DFT results

| Crystal | Space group | Functional | Atomic volume [Å³/atom] | experiment |
|---|---|---|---|---|
| Mg2ZnAs2 | P3m1 | r2SCAN | 20.0 | - |
| rocksalt nickel hydride | - | r2SCAN | 6.2 | - |
| AlPS4 | P-42c | r2SCAN | 25.6 | AlPS4 (P222): volume 23.99 Å³/atom (diffraction) |
| Cu3Al3Ge8Se14 | C2, no. 5 | r2SCAN | 23.6 | - |
| NbS2Br2 | C2/m, no. 12 | r2SCAN+rVV10 | 24.3 | - |
| AgCd4P3 | I-4m2 | r2SCAN | 22.5 | - |
| Pb2InSe2Cl | P6_3mc, no. 186 | r2SCAN+rVV10 | 29.9 | - |
| 2H-LiTaSe2 | P6_3/mmc, no. 194 | r2SCAN | 18.0 | - |
| HgZn3Te4 | I-42m, no. 121 | r2SCAN+rVV10 | 29.6 | - |
| PbSn(CN2)2 | Pmc2_1, no. 26 | r2SCAN+rVV10 | 15.2 | - |
| K2MnP2 | Ibam, no. 72 | r2SCAN | 27.7 | - |
| WC-type ruthenium monoboride | - | r2SCAN | 10.1 | - |
| Sr6GaGe | R-3, no. 148 | r2SCAN | 48.2 | - |
| BaMgAsH | P3m1, no. 156 | r2SCAN | 22.5 | - |
| cadmium borohydride (Cd(BH4)2) | P-4n2, no. 118 | r2SCAN | 9.2 | - |
| RbTaO2(OH)2 | P31m, no. 157 | PBE0 | 12.3 | - |
| Sn2TeSe3 | C2/m, no. 12 | r2SCAN+rVV10 | 28.0 | - |
| Li5NiCuSi2 | P3m1, no. 156 | r2SCAN | 13.7 | - |
| CsTaTe3 | P6_3/mmc, no. 194 | r2SCAN | 37.4 | - |
| Na2CuAs | Cmcm | r2SCAN+rVV10 | 20.4 | - |
| SrCaSi4 | P-3m1, no. 164 | r2SCAN | 22.4 | - |
| AlGe2Se | P-3m1, no. 164 | optB86b-vdW | 24.2 | - |
| SrBeI4 | I4_1/a, no. 88 | r2SCAN+rVV10 | 35.3 | - |
| Cs2NiI6 | I4/mmm, no. 139 | r2SCAN+rVV10 | 39.5 | - |
| NaBaSi2O6 | Fm-3m, no. 225 | r2SCAN | 9.9 | - |
| sodium tellurite (Na2TeO3) | Cc, no. 9 | r2SCAN | 14.7 | Na2TeO3 (P21/c): volume 14.67 Å³/atom (diffraction) |
| fluorite-type strontium chloride | - | r2SCAN+rVV10 | 28.0 | volume 28.30 Å³/atom (diffraction) |
| ScGa2AsO6 | P-3, no. 147 | r2SCAN+D4 | 11.9 | - |
| silver indium telluride (AgInTe2) | P-4m2, no. 115 | HSE06 | 34.1 | AgInTe2 (I-42d): volume 33.02 Å³/atom (diffraction) |
| K3Sn2O3Br | P-3m1, no. 164 | r2SCAN+rVV10 | 23.6 | - |
| Li2AgBiSe3 | Cc | r2SCAN+rVV10 | 23.1 | - |
| VNCl4 | P-1, no. 2 | r2SCAN+D4 | 23.0 | - |